Computed values

With DFT-r2SCAN, we obtain for the (001) surface of Pd1 Si1 V1 in Pnma an electron work function of 4.2 eV. With DFT-HSE06, we obtain for K1 N2 Sb1 in I-42d a theoretical Eg (direct) of 2.83 eV. With r2SCAN+rVV10, we obtain for Sb2 Sn1 Te1 Zn2 in R3m a formation energy per atom of -0.2 eV per atom. Calculations on Ti3Mo in R-3m with DFT-r2SCAN yield an average volume per atom of 17 Å³ per atom. With DFT-r2SCAN, we obtain for Fe1 Mn1 Ta4 in P4/nmm a shear modulus μ of 70 GPa and a Young modulus of 185 GPa. With DFT-r2SCAN, we obtain for Mg2 O4 Ta1 in C222_1 a crystallographic density Dx of 6.17 g/cc, a decomposition energy (negative if stable) of 100 meV/atom and an energy of cohesion of 6.14 eV per atom. Calculations on B1 Li1 O8 Se2 in P-4 with DFT-r2SCAN yield a magnetic moment of 0.0 Bohr magnetons per atom. Calculations on ZrAs in Fm-3m (no spin) with r2SCAN+rVV10 yield an average volume per atom of 20 Å³ per atom. Experimentally, ZrAs (P63/mmc) has a volume of 20.16 Å³/atom (diffraction). With DFT-r2SCAN, we obtain for CaBi2SiO6 in P21/m a formation energy per atom of -2.3 eV per atom. Calculations on CrVSiO5 in C2/c with DFT-r2SCAN yield a crystallographic density Dx of 4.00 g/cc, a decomposition energy (negative if stable) of 6 meV/atom and an energy of cohesion of 6.10 eV per atom. With DFT-PBEsol, we obtain for B4 In3 in P-3m1 a formation energy per atom of 0.1 eV per atom. Calculations on Ge6 Ni1 in P-3m1 with DFT-r2SCAN yield a formation energy per atom of 0.0 eV per atom. Calculations on O6 Rb1 U2 in P4mm with r2SCAN+U yield a magnetic moment of 0.0 Bohr magnetons per atom. With DFT-r2SCAN, we obtain for As2 B1 Fe3 Mn3 in P-62m an average volume per atom of 12 Å³ per atom. Calculations on Cr3 N1 Zn1 in P-4m2 with DFT-r2SCAN yield a bulk modulus B of 129 GPa. With DFT-r2SCAN, we obtain for Fe1 Ga2 Mn1 in P4/mmm a formation energy per atom of -0.2 eV per atom. Calculations on the (11-22) surface of Bi2 O6 U1 in P-3m1 with DFT-r2SCAN yield a specific surface energy of 0.7 J/m^2. With DFT-r2SCAN, we obtain for C4 La2 Ni1 Pt2 Sc1 in Pm an average volume per atom of 16 Å³ per atom. With DFT-r2SCAN, we obtain for Co1 Mn2 Zn1 in P4_2/mnm a bulk modulus B of 106 GPa. Calculations on As3 Ni4 Sb1 in Cmcm with DFT-r2SCAN yield a formation energy per atom of -0.3 eV per atom. With r2SCAN+rVV10, we obtain for BaCN2 in R-3c an average volume per atom of 20 Å³ per atom. With DFT-r2SCAN, we obtain for Cu2 Ge2 Rh1 Si2 Ti2 in P4/nmm a formation energy per atom of -0.4 eV per atom. With DFT-HSE06, we obtain for La1 N2 O1 Ta1 in I2_12_12_1 a theoretical Eg (direct) of 2.05 eV. Measurements on La1 N2 O1 Ta1 (alloy, Imma) find a band gap of 2.0 eV (optical measurement). With r2SCAN+rVV10, we obtain for CuCoIn2Se5 in I-42d an average volume per atom of 25 Å³ per atom.